First-principles data

| Crystal | Symmetry | Case | Method | Mean atomic volume [Å³ per atom] | measured |
|---|---|---|---|---|---|
| AuVSe3 | Cmcm | - | r2SCAN+rVV10 | 20 | - |
| YPdSbO5 | Pbam | no spin | r²SCAN | 13 | - |
| Ba3Ru2P4 | C2/c | - | r²SCAN | 26 | - |
| Hf2Ti3Fe6Co2Sn3 | R-3m | - | r²SCAN | 15 | - |
| Nb4Ni5Si3 | P21/m | - | r²SCAN | 13 | - |
| CuCoAuSe3 | P-3m1 | - | r2SCAN+rVV10 | 19 | - |
| RbPbBi | Pnma | - | r²SCAN | 44 | - |
| cubic NaWO3 | - | - | r²SCAN | 12 | volume = 11.50 Å³/atom (diffraction) |
| dehydrated dioptase (copper metasilicate) | - | - | r2SCAN+U | 16 | volume = 15.50 Å³/atom (diffraction) |
| Pd5Ge | C2/m | - | r²SCAN | 15 | - |
| NiCoSnS4 | P4122 | - | r2SCAN+rVV10 | 18 | - |
| Cu5O4F | P21/m | - | r²SCAN | 12 | - |